| Formula | Space group | System | Method | Result | expt. |
|---|---|---|---|---|---|
| In2PAs | P-4m2 | neutral P vacancy, 32-atom cell | PBEsol | theoretical widest gap near the Fermi level 0.490 eV; theoretical gap between filled and empty levels 0.000 eV | - |
| ordered AlTe0.5Se0.5 | - | iodine-on-tellurium substitution in a sheet, 1 in 9 | PBE | lattice constant a 3.939 Å; height between the outermost atoms 5.128 Å; mean distance from the doped site to its 3 nearest neighbours 2.827 Å; change in area per atom -0.649 % | - |
| ferroelectric orthorhombic zirconium(IV) oxide | - | - | HSE06@PBE | theoretical smallest direct gap 6.022 eV | ZrO2 (monoclinic, P21/c): smallest direct gap 5.3 eV (electron energy loss spectroscopy) |
| SnGeSb4Te8 | No. 10 | freestanding sheet, 1 layer | rev-vdW-DF2 | formation energy -0.10 eV/atom | - |